With PBEsol, we obtain for hexagonal trisodium phosphide (+2% (0001) biaxial strain, out-of-plane dimension fixed) a calculated E_gap of 0.37 eV.
With PBEsol, we obtain for cubic rhenium(VI) oxide a lowest q = 0 optical phonon frequency ν_opt (minus sign if imaginary) of 362.1 1/cm.
With PET-OMAD-S (machine-learned potential), we obtain for LiBaAs (P63/mmc) an elastic stiffness coefficient c44 of 29.15 GPa, a Poisson's ratio (Voigt–Reuss–Hill average) of 0.213, a longitudinal wave speed cL in a polycrystal of 3.937 km/s, a transverse wave speed cT in a polycrystalline solid of 2.378 km/s and a ΘD (elastic) of 262.7 K.
With LDA, we obtain for CdAlInSe4 (I-4) a ΔEf of -0.66 eV/atom.
Calculations on the In-Au-Pd-Ag compound InAuPdAg (P3m1) with r2SCAN yield a lowest q = 0 optical phonon frequency ν_opt (minus sign if imaginary) of 95.20 1/cm.
With SevenNet-l3i5 (machine-learned potential), we obtain for NaPCO (R3m) a volume per atom of 22.2 Å^3/atom.
Calculations on B2PSb (R3m) (uniaxial [0001] strain of -1.5%) with PBE0@PBE yield a calculated Eg^dir of 2.923 eV.
Calculations on Ti2HfCN2 (I4/mmm) with MACE-MPA-0 (machine-learned potential) (remark: without LO-TO splitting) yield a highest-frequency Γ mode without LO–TO splitting of 565 1/cm.
Calculations on W2RuAl5 (P4/mmm) with PBEsol (remark: without LO-TO splitting) yield a highest-frequency Γ mode without LO–TO splitting of 377 1/cm.
Calculations on Pb (Fm-3m) with r2SCAN yield a density of states N(E) averaged over approximately EF ± 0.2 eV of 0.482 states/eV per atom and an average vF of 14.66 10⁵ m/s.
With PET-OMAD-S (machine-learned potential), we obtain for MgZnTe2 (magnesium zinc telluride) (P3m1) (remark: without LO-TO splitting) a highest-frequency Γ mode without LO–TO splitting of 261 1/cm.
With r2SCAN, we obtain for rocksalt scandium mononitride ((001) plane strained biaxially by +2.25%) an energy difference ΔE with respect to the unstrained lattice of 15.45 meV atom⁻¹ and an average in-plane normal stress (+ tensile, − compressive) of 9.145 GPa.
With r2SCAN, we obtain for CsAu (Pm-3m) a Hill shear modulus of 8.12 GPa, a polycrystalline Young's modulus (Hill) of 20.41 GPa, an elastic stiffness coefficient c11 of 22.35 GPa, an elastic stiffness coefficient c12 of 9.72 GPa and an elastic stiffness coefficient c44 of 9.61 GPa.
With PBEsol, we obtain for TiWCuAl (F-43m) a resistivity ρ at 300 K of 63.7 μΩ·cm.
With TPSS, we obtain for BeZrSi (beryllium zirconium silicide) (P6_3/mmc) a calculated E_gap of 0.00 eV.
With optB86b-vdW, we obtain for TiTaNbC3 (titanium tantalum niobium carbide) (I4mm) a density of states N(E) averaged over approximately EF ± 0.2 eV of 0.325 states/eV per atom.
Calculations on GeSi5 (I-4m2) with LDA yield a ΔEf of 0.01 eV/atom.
With r2SCAN, we obtain for the La-In compound LaIn3 (Pm-3m) a resistivity ρ at 300 K of 17.6 μΩ·cm. As measured, it has a resistivity of 15.7 μΩ cm (AuCu3 type, single crystal, 300 K, four-probe dc).
Calculations on TaVMoP3 (tantalum vanadium molybdenum phosphide) (P3m1) with r2SCAN yield a ΔEf of -0.85 eV/atom.
Calculations on α-titanium (P6_3/mmc) ((0001) plane strained biaxially by -2.4%) with PBEsol yield a resistivity–mean free path product in the basal plane of 13.53 10⁻¹⁶ Ω m², a ρ × λ parallel to the c axis of 9.373 10⁻¹⁶ Ω m², an energy difference ΔE with respect to the unstrained lattice of 12.56 meV atom⁻¹ and an average in-plane normal stress (+ tensile, − compressive) of -5.044 GPa.
Calculations on the Sr-Pb compound SrPb3 (Pm-3m) with r2SCAN yield a volume per atom of 31.5 Å^3/atom. When SrPb3 (P4/mmm) is measured, the volume is 30.84 Å³/atom (diffraction).
With PBE, we obtain for Hf2TaNbC4 (P4/mmm) a ΔEf of -0.83 eV/atom.
Calculations on rock-salt KCl (Fm-3m) with PBE yield a bulk modulus B0 of 17 GPa. Measurements on it find a bulk modulus of 17.4 GPa (NaCl structure, 298 K, adiabatic).
With PBEsol, we obtain for tetragonal barium dioxide (I4/mmm) (P = 2.5 GPa) (remark: without LO-TO splitting) a highest-frequency Γ mode without LO–TO splitting of 928 1/cm. As measured, BaO2 (I4/mmm) at ambient pressure has a highest zone-centre phonon of 843 cm⁻¹ (powder, Raman).